Simulation summary

Compound	Symmetry	Case	Theory	Remark	Result	expt.
SnTe2Zn	R3m, No. 160	Zn-site Hg, 1 in 7	MACE-MPA-0+D3(BJ) (machine-learned potential)	-	substitution energy E_sub 0.66 eV	-
(11-20)-oriented HgTe2Zn surface	R3m, No. 160	4.5 Å film	GGA-PBE	-	ionization potential 5.27 eV	-
Bi2Te3 (bismuth(III) telluride)	R-3m, No. 166	sheet, 1 layer	PBE+D3(BJ)	-	energy of cleavage 0.46 J/m2	-
C3NbTa2	P-3m1, No. 164	neutral Nb vacancy defect, 24-atom cell, from the pure elements	GGA-PBEsol	doubtful: it includes the strain energy of another functional's geometry	formation energy E_f 4.93 eV	-
Al5As5Ga2Sb2	Cm, No. 8	Al-site Sn (site 1 of 5), 1 in 15	PBEsol+D3(BJ)	doubtful: it includes the strain energy of another functional's geometry	substitution energy E_sub 1.28 eV	-
(100)-oriented Ge4MnTa surface	C2/m, No. 12	16.3 Å film	GGA-PBE	doubtful: it includes the strain energy of another functional's geometry	surface formation energy 0.75 J/m2	-
ZrGeSi	C2/c	-	GGA-PBEsol	-	cell volume per atom 16.9 Å³ per atom	-
InSb (indium(III) antimonide)	-	(110) surface, 9.2 Å film	vdW-DF-C09	-	ionization potential 4.50 eV	ionisation energy 4.84 eV (single crystal, (110) face, 1x1 surface)
TiS (titanium(II) sulfide)	P-6m2, No. 187	-	GGA-PBE	-	formation enthalpy -1.49 eV/atom	TiS (P63/mmc): formation enthalpy -269.8 kJ/mol (thermochemical tables of Kubaschewski et al.)
LaOS	Cmce, No. 64	S-site N, 8.33% N	AM05	doubtful	net spin magnetization integrated over the cell 1 μ_B	-
delafossite CuInO2	R-3m	neutral O vacancy, 28-atom cell	GGA-PBE	-	greatest distance moved by any host atom 0.400 Å	-
LiMn2NaS4	Pmm2, No. 25	-	WC	not the ground state; doubtful	average DOS within approximately ±0.4 eV of the Fermi level 0.401 states/eV per atom; spin polarization around the Fermi energy 45.37 %	-
Cs2O (cesium monoxide)	R-3m, No. 166	(11-20) surface, 8.5 Å film	PBE0@PBE	-	calculated minimum direct band gap 2.628 eV	bulk Cs2O (R-3m): smallest direct gap 2.2 eV (powder, 4.2 K, optical absorption)
GeSi4C4Sn	P3m1	-	GGA-PBE	-	unit-cell parameter a 3.305 Å; c lattice constant 14.20 Å	-
FeCo2Ni2	C2/m	(100) surface, 14.2 Å film	RPBE	doubtful: it includes the strain energy of another functional's geometry	surface formation energy 2.14 J/m2	-
HgPbTe2	R3m, No. 160	sheet, 1 layer	PW91	doubtful	electron affinity χ 4.67 eV	-
hcp iridium	P63/mmc, No. 194	neutral monovacancy, 36-atom cell, from the pure elements	MEAM (force field)	-	formation energy E_f 3.42 eV	Ir (Fm-3m): vacancy formation energy 1.97 eV
GeSiTi2	Pmmm, No. 47	Si-site Ga, 25% Ga	LDA (VWN)	-	average DOS within approximately ±0.4 eV of the Fermi level 0.623 states/eV per atom	-
NiAs-type CrSb	P63/mmc	(11-20) surface, 8.0 Å film	DFT-LDA	-	average DOS within approximately ±0.4 eV of the Fermi level 0.627 states/eV per atom; spin polarization around the Fermi energy 42.40 %; maximum site-projected spin moment 3.749 μ_B	-
B2 CuY	-	-	GGA-PBEsol	-	average DOS within approximately ±0.4 eV of the Fermi level 0.699 states/eV per atom	-
(11-20)-oriented AgCrTe2 surface	P-3m1, No. 164	6.3 Å film	GGA-PBEsol	-	average DOS within approximately ±0.2 eV of the Fermi level 0.290 states/eV per atom; spin polarization around the Fermi energy 78.64 %; maximum site-projected spin moment 3.193 μ_B	-
CaMgSi2O6 (calcium magnesium metasilicate)	R-3, No. 148	-	DFT-LDA	-	cell volume per atom 11.0 Å³ per atom	CaMgSi2O6 (C2/c): volume 10.98 Å³/atom (diffraction)
Sb2Se2Te	R3m	sheet, 2 layers	PBE+D3(BJ)	-	avg. NN distance r_NN 2.908 Å; vertical distance between the top and bottom atoms 16.57 Å; average layer-to-layer distance 9.608 Å	-
W4MoN5	P-6m2	neutral Mo vacancy, 40-atom cell, from the pure elements	GGA-PBEsol	doubtful	formation energy E_f -0.87 eV	-